DFT results

r2SCANh gives In₄Se₃ [Pnnm] a volume of 28.7 A^3/atom.

Measurements on Na2MoO4 (Fd-3m) find a volume of 13.50 Å³/atom (298 K, diffraction). rVV10 predicts that Na2MoO4 [Fd-3m] has a volume of 13.5 A^3/atom.

DFT (PBEsol) predicts that α-YAl₃ has a volume of 19.2 A^3/atom.

Measurements on OsSi (P213) find a volume of 13.22 Å³/atom (diffraction). vdW-DF-cx gives B20 OsSi a volume of 13.5 A^3/atom.

As measured, BaSn2S5 (Pccn) has a volume of 25.21 Å³/atom (293 K, diffraction). B3LYP predicts that BaSn₂S₅ [Pccn] has a volume of 28.1 A^3/atom.

Measurements on PdSe2 (Pbca) find a volume of 21.20 Å³/atom (diffraction). r2SCAN0 gives orthorhombic PdSe₂ a volume of 23.4 A^3/atom.

When La5Si3 (I4/mcm) is measured, the volume is 28.05 Å³/atom (diffraction). DFT (PBEsol) gives La₅Si₃ [I4/mcm] a volume of 26.6 A^3/atom.

r2SCAN meta-GGA predicts that BaSn₅ [P6/mmm] has a volume of 30.4 A^3/atom.

In experiments on Cd2GeO4 (Pnma), the volume is 13.54 Å³/atom (diffraction). revPBE+D3 predicts that olivine Cd₂GeO₄ has a volume of 14.0 A^3/atom.

Experiment gives NiSe2 (Pa-3) a volume of 17.67 Å³/atom (diffraction). rev-vdW-DF2 gives pyrite-type NiSe₂ [Pa3̄] a volume of 17.2 A^3/atom.

HSE06 hybrid DFT gives Ba3Sr2Ti5O15 [C2/m] a volume of 12.3 A^3/atom.

revPBE+D3 gives Ba₆Ge₂₅ clathrate a volume of 24.6 A^3/atom.

BLYP gives SrB₆ [Pm3̄m] a volume of 10.7 A^3/atom.

revPBE+D3 gives LiBaF3 [Pm-3m] a volume of 13.0 A^3/atom.

DFT (PBEsol) gives AlV₄S₈ [F4̄3m] a volume of 16.5 A^3/atom.

Measurements on Ga4SnS7 (Pc) find a volume of 22.91 Å³/atom (293 K, diffraction). HSE06 hybrid DFT gives Ga₄SnS₇ [Pc] a volume of 23.8 A^3/atom.

When YbIn3 (Pm-3m) is measured, the volume is 24.51 Å³/atom (diffraction). rev-vdW-DF2 predicts that L12 YbIn₃ has a volume of 24.6 A^3/atom.

Experimentally, YRh (Pm-3m) has a volume of 19.77 Å³/atom (diffraction). revTPSS predicts that CsCl-type YRh has a volume of 19.6 A^3/atom.

LAK gives ScSI [Pmmn] a volume of 31.2 A^3/atom.

When FePt3 (Pm-3m) is measured, the volume is 14.42 Å³/atom (diffraction). B3LYP gives L12 FePt₃ [Pm3̄m] a volume of 15.5 A^3/atom.

Experiment gives NaSmP2S6 (P21/c) a volume of 21.80 Å³/atom (diffraction). HSE06 hybrid DFT gives NaSmP₂S₆ [P2₁/c] a volume of 22.6 A^3/atom.

vdW-DF-cx gives rock-salt HfC a volume of 12.3 A^3/atom.

When ZrPt (Pm-3m) is measured, the volume is 18.13 Å³/atom (diffraction). revPBE+D3 gives CrB-type ZrPt a volume of 18.4 A^3/atom.

When ZrAl3 (I4/mmm) is measured, the volume is 17.26 Å³/atom (diffraction). PET-MAD (a learned potential that was trained on r2SCAN), at its own relaxed structure and not DFT's predicts that D023 ZrAl3 [I4/mmm] has a volume of 17.3 A^3/atom.